Calculated properties

According to r2SCAN+U, orthorhombic PtNiCuO4 in Imma has a max. atomic moment of 1.57 μB, a μ0M of 0.15 T, a magnitude of the spin polarisation of the Fermi-level density of states of 100 % and a min(E_non-FM) − EFM of 6 meV per magnetic atom.
At the DFT-r2SCAN level, CrB in Pnma shows a max. atomic moment of 1.07 μB, a μ0M of 0.00 T, a magnitude of the spin polarisation of the Fermi-level density of states of 0.00 % and a min(E_non-FM) − EFM of -20 meV per magnetic atom.
At the r2SCAN+U level, rhombohedral TiAl2CoO6 in R-3m (remark: the magnetic order is undecided) shows a max. atomic moment of 2.66 μB, a μ0M of 0.32 T, a magnitude of the spin polarisation of the Fermi-level density of states of 51 % and a min(E_non-FM) − EFM of 0.0 meV per magnetic atom.
According to r2SCAN+rVV10, monoclinic WRu2O7 in P21 has a max. atomic moment of 0.91 μB and a μ0M of 0.00 T.
At the DFT-PBEsol level, tetragonal Rh2CoZr in P4/mmm shows a max. atomic moment of 0.87 μB, a μ0M of 0.00 T, a magnitude of the spin polarisation of the Fermi-level density of states of 0.00 % and a min(E_non-FM) − EFM of -12 meV per magnetic atom.
At the DFT-r2SCAN level, orthorhombic CoMnB2 in Pmma shows a max. atomic moment of 2.23 μB, a μ0M of 0.00 T, a magnitude of the spin polarisation of the Fermi-level density of states of 0.00 % and a min(E_non-FM) − EFM of -18 meV per magnetic atom. Experiment gives Co0.5Mn0.5B (alloy, Pnma) a saturation moment per atom of 0.4245 μB (VSM).
According to r2SCAN+U, monoclinic NiMgLa2O5 in P21/m has a max. atomic moment of 1.67 μB, a μ0M of 0.00 T and a min(E_non-FM) − EFM of -48.7 meV per magnetic atom.
At the r2SCAN+U+rVV10 level, triclinic BaFe2O3(OH)2·9H2O in P-1 shows a max. atomic moment of 3.69 μB, a μ0M of 0.00 T and a min(E_non-FM) − EFM of -240 meV per magnetic atom.
At the r2SCAN+U level, CrOsO4 in Pnc2 shows a max. atomic moment of 2.33 μB and a μ0M of 0.00 T.
At the DFT-PBEsol level, Mn2C in Pnnm shows a max. atomic moment of 0.87 μB, a μ0M of 0.00 T, a magnitude of the spin polarisation of the Fermi-level density of states of 0.00 % and a min(E_non-FM) − EFM of -6 meV per magnetic atom.
At the DFT-r2SCAN level, orthorhombic Cu4SrO3 in Pmmm shows a max. atomic moment of 0.51 μB, a μ0M of 0.00 T, a magnitude of the spin polarisation of the Fermi-level density of states of 0.00 % and a min(E_non-FM) − EFM of -104 meV per magnetic atom.
At the DFT-r2SCAN level, monoclinic Co2Mn3Ge5 in C2 (remark: the magnetic order is undecided) shows a max. atomic moment of 3.78 μB, a μ0M of 0.75 T, a magnitude of the spin polarisation of the Fermi-level density of states of 4 % and a min(E_non-FM) − EFM of -21 meV per magnetic atom.
According to DFT-r2SCAN, tetragonal CuMnPo2 in P4/nmm has a max. atomic moment of 4.13 μB, a μ0M of 0.00 T, a magnitude of the spin polarisation of the Fermi-level density of states of 0.00 % and a min(E_non-FM) − EFM of -377 meV per magnetic atom.
At the r2SCAN+U level, monoclinic LiCrB2O6H2 in C2/c shows a max. atomic moment of 2.39 μB, a μ0M of 0.00 T and a min(E_non-FM) − EFM of -33 meV per magnetic atom.
According to r2SCAN+U, rhombohedral FeCo2SbO6 in R3 has a max. atomic moment of 3.93 μB, a μ0M of 0.11 T and a min(E_non-FM) − EFM of -54 meV per magnetic atom.
At the DFT-r2SCAN level, monoclinic CrTaTi in C2 shows a max. atomic moment of 2.63 μB, a μ0M of 0.01 T and a magnitude of the spin polarisation of the Fermi-level density of states of 5 %.
At the r2SCAN+U level, monoclinic OsFeCd2O6 in P21/c (remark: the magnetic order is undecided) shows a max. atomic moment of 3.97 μB and a μ0M of 0.00 T.
At the r2SCAN+U level, Zn2Ni2O3(O2) in R-3m shows a max. atomic moment of 1.66 μB, a μ0M of 0.00 T and a min(E_non-FM) − EFM of -12.3 meV per magnetic atom.
At the r2SCAN+U level, monoclinic Li2FeO6P in P21/m shows a max. atomic moment of 3.92 μB, a μ0M of 0.00 T and a min(E_non-FM) − EFM of -41.1 meV per magnetic atom.
According to DFT-r2SCAN, orthorhombic Mn4CrVGe2C2 in Amm2 (remark: the magnetic order is undecided) has a max. atomic moment of 2.70 μB, a μ0M of 1.28 T, a magnitude of the spin polarisation of the Fermi-level density of states of 35 % and a min(E_non-FM) − EFM of 2 meV per magnetic atom.
According to DFT-r2SCAN, triclinic Cr6Ca10BO26 in P-1 has a max. atomic moment of 1.00 μB, a μ0M of 0.14 T, a magnitude of the spin polarisation of the Fermi-level density of states of 100 % and a min(E_non-FM) − EFM of 5 meV per magnetic atom.
At the DFT-PBEsol level, orthorhombic Al2NiFe2Mn in Amm2 shows a max. atomic moment of 1.29 μB, a μ0M of 0.63 T, a magnitude of the spin polarisation of the Fermi-level density of states of 61 % and a min(E_non-FM) − EFM of 10 meV per magnetic atom.
At the DFT-HSE06 level, monoclinic Co7K9O16 in P2 shows a max. atomic moment of 2.99 μB and a μ0M of 0.13 T.
According to DFT-r2SCAN, trigonal W3Nb3Ca2O18 in P-3m1 (remark: the magnetic order is undecided) has a max. atomic moment of 0.11 μB, a μ0M of 0.03 T and a magnitude of the spin polarisation of the Fermi-level density of states of 68 %.